First-principles data

formula, symmetry, method, remark, result, experiment
Cs2CdGe3S8, P212121, r2SCAN+rVV10, -, a 7.422 angstrom; unit cell dimension b 12.317 angstrom; lattice parameter c 17.122 angstrom, "a = 7.419, b = 12.51, c = 17.084 Å (293 K, diffraction, on the paper's own axes)"
orthorhombic perovskite LaGaO3, -, RPBE, -, a 5.653 angstrom; unit cell dimension b 7.955 angstrom; lattice parameter c 5.599 angstrom, "a = 3.875 Å (perovskite, on the paper's own axes)"
BaSrTi2O6, Fm-3m, rVV10, -, a 7.985 angstrom, -
I6 Te1 Tl2, No. 14, AM05, -, a 7.808 angstrom; unit cell dimension b 8.799 angstrom; lattice parameter c 13.467 angstrom; β angle 124.55 °, "a = 7.765, b = 8.174, c = 13.756 Å (X-ray powder diffraction, on the paper's own axes)"
Ce1 Ru2 Si2, No. 139, DFT-PBEsol, -, a 4.154 angstrom; lattice parameter c 9.599 angstrom, "a = 4.185, c = 9.794 Å (diffraction)"
YAg, Pm-3m, DFT-PBE, -, a 3.644 angstrom, "a = 3.62 Å (CsCl type, 298 K)"
Co3 Lu1, No. 166, DFT (r2SCAN), -, a 4.978 angstrom; lattice parameter c 23.590 angstrom, "a = 4.955, c = 24.101 Å (PuNi3 type, X-ray diffraction)"
orthorhombic Ca2Ge, -, B3LYP, -, a 7.793 angstrom; unit cell dimension b 4.856 angstrom; lattice parameter c 9.091 angstrom, "a = 7.734, b = 4.834, c = 9.069 Å (diffraction, on the paper's own axes)"
Cu1 Gd2 O4, No. 139, DFT-PBE, -, a 3.908 angstrom; lattice parameter c 11.979 angstrom, "a = 3.89, c = 11.85 Å (tetragonal)"
B4 U1, No. 127, vdW-DF3-opt2, -, a 7.003 angstrom; lattice parameter c 3.936 angstrom, "a = 7.07, c = 3.97 Å (tetragonal)"
zinc-blende GaN, -, optB86b-vdW, -, a 4.528 angstrom, "a = 4.5 Å (zincblende, 298 K)"
diaspore (AlO(OH)), -, optB86b-vdW, -, a 9.464 angstrom; unit cell dimension b 2.858 angstrom; lattice parameter c 4.401 angstrom, "a = 9.425 Å (Pbnm b is Pnma a, on the paper's own axes)"
CdSc2S4 thiospinel, -, r2SCAN+D3, -, a 10.721 angstrom, a = 10.733 Å (spinel)
O4 Se1 Tl2, No. 62, r2SCANh, -, a 8.045 angstrom; unit cell dimension b 5.863 angstrom; lattice parameter c 11.273 angstrom, "a = 7.939, b = 6.084, c = 10.965 Å (diffraction, on the paper's own axes)"
O4 P1 Tb1, No. 141, hybrid DFT (HSE06), -, a 6.943 angstrom; lattice parameter c 6.032 angstrom, "a = 6.931, c = 6.061 Å (diffraction)"
vacancy-ordered double perovskite Rb2TeBr6, -, r2SCAN+rVV10, -, a 10.701 angstrom, a = 10.774 Å (synchrotron powder X-ray diffraction)
Ge3 Ru2, No. 116, HSE06+D3, -, a 5.646 angstrom; lattice parameter c 9.099 angstrom, "a = 5.709 Å (tetragonal Ru2Si3 type, x-ray diffraction)"
Ga1 S9 Sb1 Sm4, No. 41, B3LYP, -, a 13.854 angstrom; unit cell dimension b 14.410 angstrom; lattice parameter c 14.646 angstrom, "a = 13.64, b = 13.983, c = 14.166 Å (293 K, diffraction, on the paper's own axes)"
C15 YIr2, Fd-3m, hybrid DFT (HSE06), -, a 7.514 angstrom, a = 7.526 Å (MgCu2 type (C15))
LiZnP, F-43m, r2SCAN0, -, a 5.706 angstrom, a = 5.779 Å (MgAgAs type)
Ba1 Mn2 Sb2, No. 139, vdW-DF3-opt2, -, a 4.326 angstrom; lattice parameter c 13.917 angstrom, "a = 4.397, c = 14.33 Å (tetragonal ThCr2Si2-type, single crystal, 300 K, single-crystal XRD)"
Ba3MgSb2O9, P63/mmc, r2SCAN+rVV10, -, a 5.833 angstrom; lattice parameter c 14.401 angstrom, "a = 5.844, c = 14.409 Å (diffraction)"
CaTa4O11, P6322, RPBE, -, a 6.325 angstrom; lattice parameter c 12.416 angstrom, "a = 6.217, c = 12.271 Å (diffraction)"
O1 Tl2, No. 166, DFT (r2SCAN), -, a 3.542 angstrom; lattice parameter c 39.429 angstrom, "a = 3.516, c = 37.84 Å (anti-CdI2 polytype, rhombohedral)"
CdSiP2, I-42d, revPBE+D3, -, a 5.642 angstrom; lattice parameter c 10.307 angstrom, "a = 5.679, c = 10.431 Å (chalcopyrite, 298 K)"
LaTe3, Cmcm, DFT-PBE, -, a 4.439 angstrom; unit cell dimension b 28.028 angstrom; lattice parameter c 4.432 angstrom, "a = 4.405, c = 4.42 Å (on the paper's own axes)"
Au1 La1 Sb2, No. 129, hybrid DFT (HSE06), -, a 4.420 angstrom; lattice parameter c 10.696 angstrom, "a = 4.436, c = 10.432 Å (diffraction)"
LBO (LiB3O5), No. 33, HSEsol, -, a 8.323 angstrom; unit cell dimension b 7.300 angstrom; lattice parameter c 5.176 angstrom, "a = 8.439, b = 7.372, c = 5.195 Å (123 K, diffraction, on the paper's own axes)"
scheelite-type CaMoO4, No. 88, PBE+U, -, a 5.287 angstrom; lattice parameter c 11.566 angstrom, "a = 5.227, c = 11.449 Å (scheelite, tetragonal, powder XRD)"
Ag1 Cs2 F4, No. 64, B3LYP, -, a 14.368 angstrom; unit cell dimension b 6.682 angstrom; lattice parameter c 6.682 angstrom, -
inverse spinel CuFe2O4, No. 74, revPBE+D3, D3 may have made this false, a 5.748 angstrom; unit cell dimension b 5.776 angstrom; lattice parameter c 8.836 angstrom, -
Au3 Hf1, No. 59, DFT (r2SCAN), -, a 4.825 angstrom; unit cell dimension b 6.060 angstrom; lattice parameter c 4.915 angstrom, -